Computed values

We ran r²SCAN+rVV10 on TiAsCl in #156 and found that its cell volume per atom is 21.5 Å3/atom. We ran PET-OMAD-S+D3(BJ) (machine-learned potential) on β-Ge3N4 in P63/m and found that its cell volume per atom is 12.2 Å3/atom. We ran PET-MAD-S 1.6 (machine-learned potential) on ordered InP0.5Sb0.5 in #156 and found that its cell volume per atom is 30.1 Å3/atom. We ran PBEsol on c-silicon and found that its cell volume per atom is 20.0 Å3/atom. Experiment gives it a volume of 20.02 Å³/atom (diffraction). We ran SevenNet-l3i5 (machine-learned potential) on BaCoNiAs2 in #119 and found that its cell volume per atom is 20.3 Å3/atom. When ordered GeS0.5Se0.5 in #11 is calculated with rev-vdW-DF2, the cell volume per atom is 22.2 Å3/atom. We ran PBEsol on VCoNiSi3 in R3m and found that its cell volume per atom is 12.9 Å3/atom. When anatase TiO2 in I41/amd is calculated with PBEsol, the cell volume per atom is 11.3 Å3/atom. In the lab, it shows a volume of 11.36 Å³/atom (diffraction). When CoAl7 in #12 is calculated with EAM (force field), the cell volume per atom is 15.3 Å3/atom. When V2NbTe6 in #12 is calculated with MACE-MPA-0 (machine-learned potential), the cell volume per atom is 26.8 Å3/atom. We ran PBEsol on ZnCdO2 in P4/mmm and found that its cell volume per atom is 11.5 Å3/atom. We ran SevenNet-0 (machine-learned potential) on MgCuO2 in I41/amd and found that its cell volume per atom is 9.9 Å3/atom.